trigonal WZrNa2Cl6 (P-3m1) was studied in PBE, where its formation enthalpy equals -1.2 eV per atom.
Within CHGNet 0.3.0 (machine-learned potential), Fe2TiO5 (Cmcm) is found to have a mean atomic volume of 12 A^3/atom. Measurements on it find a volume of 11.32 Å³/atom (diffraction).
rhombohedral InSb3S6 (R3m) was studied in vdW-DF-C09, where its m_e* equals 0.22 m_0.
PtNiGeSi (P21) was studied in PBE, where its mean atomic volume equals 14 A^3/atom.
Within PBEsol, zincblende boron phosphide (F-43m) is found to have a mean atomic volume of 12 A^3/atom. Experiment gives it a volume of 11.77 Å³/atom (diffraction).
Within PBEsol, zincblende cadmium sulfide (+1% uniaxial strain along [001]) is found to have a density ρ of 4.829 g/cm3, an average nearest-neighbor distance ⟨d_NN⟩ of 2.527 angstrom, a shortest Cd–X distance (X in the first shell) of 2.527 angstrom, a longest Cd–X distance (X = first-shell neighbor) of 2.527 angstrom and an avg. transverse strain ε_T of -0.422 %. Experiment gives unstrained CdS (cubic, F-43m) a density of 4.82 g/cm³.
WC-type vanadium nitride (P-6m2) was studied in PBE, where its formation enthalpy equals -1.2 eV per atom. Experiment gives VN (face centred cubic, Fm-3m) a formation enthalpy of -218 kJ/mol.
Within PBE, SnGeBi2Te5 (P1) (P1 order with 56% unlike pairs) (remark: doubtful: the gap is so narrow that the bands may be inverted) is found to have a m_e* of 0.11 m_0.
Within PBE, trigonal B3PAsSb (P3m1) is found to have an elastic tensor component C13 of 34.33 GPa, an elastic tensor component C33 of 308.7 GPa, an elastic tensor component C44 of 102.8 GPa, a ν (Hill average) of 0.146, a hardness (Vickers, empirical estimate) of 17.03 GPa and a longitudinal sound speed in the polycrystalline material of 7.468 km s⁻¹.
Within PBEsol, tetragonal AlPt3 (I4/mcm) is found to have a formation enthalpy of -0.7 eV per atom. In the lab, AlPt3 (P4/mbm) shows a formation enthalpy of -280 kJ/mol (quoted from the de Boer 1988 and Pretorius 1991 compilations).
orthorhombic AlGa2NP2 (Imm2) (at 20 GPa) was studied in r2SCAN+rVV10, where its calculated bandgap equals 0.9 eV.
ScNbO4 (P-4m2) was studied in MS2, where its formation enthalpy equals -3.0 eV per atom.
Within PET-OMat-S (machine-learned potential), orthorhombic AlIn2Sb3 (Imm2) is found to have an arithmetic mean of the Voigt and Reuss shear moduli of 20.21 GPa, a Young's modulus (Voigt–Reuss–Hill average) of 51.83 GPa, a ν (Hill average) of 0.282, a hardness (Vickers, empirical estimate) of 3.052 GPa, a longitudinal sound speed in the polycrystalline material of 3.641 km s⁻¹ and a transverse acoustic velocity v_T in polycrystalline form of 2.006 km s⁻¹.
monoclinic Ta3LaO9 (C2/m) (-0.8% uniaxial strain along [001]) was studied in SevenNet-0 (machine-learned potential), where its E(ε) − E(0) equals 0.458 meV atom⁻¹ and its tension-positive uniaxial stress equals -1.262 GPa.
BaMg2Sb2 (P-3m1) was studied in PBE, where its elastic tensor component C33 equals 65.18 GPa, its elastic tensor component C44 equals 26.30 GPa, its ν (Hill average) equals 0.227, its longitudinal sound speed in the polycrystalline material equals 3.986 km s⁻¹, its transverse acoustic velocity v_T in polycrystalline form equals 2.368 km s⁻¹ and its θ_D from the mean sound velocity equals 243.3 K.
Within PBEsol, cubic Li2Na (Fd-3m) (at 2.5 GPa) is found to have a D(E) averaged from about 0.2 eV below to about 0.2 eV above E_F of 0.467 states/eV per atom.